Simulation summary

orthorhombic PrPaNi₂In (space group Cmmm); r2SCAN, from the Fermi surface; ⟨ħω_p⟩ 3.11 eV
hexagonal TaS₂ (space group P6₃/mmc); r2SCAN, from the Fermi surface; ⟨ħω_p⟩ 2.11 eV; vs measured: plasma energy = 2.98 eV (roughly, in the basal plane, from the integrated optical conductivity, on a single crystal)
defect pyrochlore CsW₂O₆; r2SCAN+rVV10, from the Fermi surface; ⟨ħω_p⟩ 1.01 eV
tetragonal MgCdIn₂ (space group P4/mmm); r2SCAN+rVV10, from the Fermi surface; ⟨ħω_p⟩ 9.49 eV
hexagonal Hf₃Ti (space group P6₃/mmc); r2SCAN, from the Fermi surface; ⟨ħω_p⟩ 3.74 eV
NbAu4 (space group I4/mmm); r2SCAN, from the Fermi surface; ⟨ħω_p⟩ 6.13 eV
tetragonal Cu₂HgZn₂ (space group I4/mmm); r2SCAN+rVV10, from the Fermi surface; ⟨ħω_p⟩ 8.56 eV
AuCu3-type ScIn₃ (space group Pm3̄m); r2SCAN, from the Fermi surface; ⟨ħω_p⟩ 6.17 eV
rhombohedral Ta₂In₂CS₂ (space group R3̄m); r2SCAN, from the Fermi surface; ⟨ħω_p⟩ 5.79 eV
orthorhombic Au₂SnSb (space group Pmn2₁); r2SCAN, from the Fermi surface; ⟨ħω_p⟩ 4.06 eV
Li5Ir4H (space group P63/mmc); r2SCAN+rVV10, from the Fermi surface; ⟨ħω_p⟩ 6.91 eV
rhombohedral KBa₃Hf₂Nb₂O₁₂ (space group R3̄m); r2SCAN+rVV10, from the Fermi surface; ⟨ħω_p⟩ 1.74 eV
hexagonal Pt₂GaSn (space group P6₃/mmc); r2SCAN, from the Fermi surface; ⟨ħω_p⟩ 5.83 eV
monoclinic Sn₄Sb (space group C2/m); r2SCAN, from the Fermi surface; ⟨ħω_p⟩ 8.16 eV
V2AlC MAX phase (space group P63/mmc); r2SCAN, from the Fermi surface; ⟨ħω_p⟩ 4.07 eV
cubic SbBr₄ (space group P4̄3m); r2SCAN+rVV10, from the Fermi surface; ⟨ħω_p⟩ 2.32 eV